DFT results

| Compound | Space group | Case | Functional | Remark | Calculated band gap E_g [eV] | experiment |
|---|---|---|---|---|---|---|
| CsAg2TlCl4 | P2/m | - | AK13 | - | 3.9 | - |
| Cr2La2O3S2 | I4/mmm | - | WC | not the ground state | 0.0 | - |
| ordered Sn0.125Ge0.125Si0.75 | P-42m | (001) in-plane biaxial strain of -1.2% | WC | - | 0.0 | - |
| HgBe3S2Se2 | Pmm2 | - | PBE0 | - | 3.2 | - |
| Se3SnTeZn3 | Pm | - | rSCAN | - | 1.1 | - |
| hexagonal zinc telluride | P63mc | (10-10) in-plane biaxial strain of +0.75% | HSE06 hybrid DFT | - | 2.2 | ZnTe (P63mc): band gap = 2.3 eV (nanostructure, micro-photoluminescence of single nanowires at room temperature) |
| ordered Mo0.5W0.5SSe | Cm | - | GFN1-xTB (tight binding) | doubtful: it relaxed to a cell whose proportions differ from the given one's by over 8% | 1.3 | Mo0.5W0.5SSe (alloy, P63/mmc): optical gap = 1.74 eV (nanostructure, UV-Vis absorbance) |
| Y6P3Te2S | C2/m | - | r2SCAN meta-GGA | - | 0.0 | - |
| Ca3La2 | R-3m | - | HSE06 hybrid DFT | - | 0.0 | - |
| AuTa | Pm-3m | 1/1 SL | r2SCAN meta-GGA | - | 0.0 | - |
| SrLuAgSe3 | Cmcm | - | r2SCAN meta-GGA | - | 1.8 | - |
| Al (aluminum) | P-62m | - | HSE06 hybrid DFT | - | 0.0 | Al (Fm-3m): band gap = 0 eV (a metal, no gap) |
| N4NbVZr2 | P3m1 | - | DFT (PBEsol) | - | 0.0 | - |
| K3MgCoBiO6 | C2 | - | HSEsol | - | 2.3 | - |
| Mg4Pd6SbAs | C2/m | - | SOGGA11 | - | 0.0 | - |
| Mg5Zr3 | I4/mmm | - | r2SCAN meta-GGA | - | 0.0 | - |
| AlAsSZn | R3m | (0001) in-plane biaxial strain of -3.6% | HSE06 hybrid DFT | - | 2.2 | - |
| CuO8ScW2 | C2/c | - | SCAN0 | - | 3.0 | - |
| hexagonal perovskite Ba5O15Ta4 | - | (0001) in-plane biaxial strain of +2% | HSE06 hybrid DFT | - | 4.4 | unstrained Ba5O15Ta4 (P-3m1): band gap = 4.5 eV (powder, diffuse reflectance) |
| Cs3F6Ga | P-1 | - | DD-r²SCANH | - | 11.4 | - |
| Na2S4SiZn | I-4 | fixed Na2ZnSiSe4 cell | DFT (PBEsol) | - | 2.6 | - |
| SbS2 | C2/m | - | DD-r²SCANH | - | 1.3 | - |
| In6Ir | P4/mmm | (001) in-plane biaxial strain of -1% | DFT (PBEsol) | - | 0.0 | - |
| K4P2Zn | R-3m | - | HSE06 hybrid DFT | - | 1.8 | - |
| ordered Mo0.75W0.25O3 | Cm | biaxially strained by +2.4% in the (001) plane, cell otherwise fixed | HSE06 hybrid DFT | - | 2.8 | - |
| Ba2LaO6V | Fm-3m | - | DSH | - | 3.8 | - |
| SiC (silicon carbide) | P3m1 | +3% [11-20] uniaxial strain | HSE06 hybrid DFT | - | 2.3 | unstrained SiC (α, P63mc): band gap = 3.03 eV (0 K) |
| Mg3HgSSe3 | Amm2 | - | HSE06 hybrid DFT | - | 2.2 | - |
| ordered HgSn0.5Ge0.5P2 | I-4 | fixed Hg2SnSiP4 cell | HSE06 hybrid DFT | - | 0.8 | - |
| In2ZnGeN4 | Pm | on the lattice of In2ZnSnN4 | HSE06 hybrid DFT | - | 0.8 | - |
| HfPtRuSb2Ti | Cc | +1.6% [010] uniaxial strain | HSE06 hybrid DFT | - | 1.5 | - |
| ordered NaMg0.5Hg0.5F3 | R3 | +1% [1-100] uniaxial strain | revTPSS | - | 3.2 | - |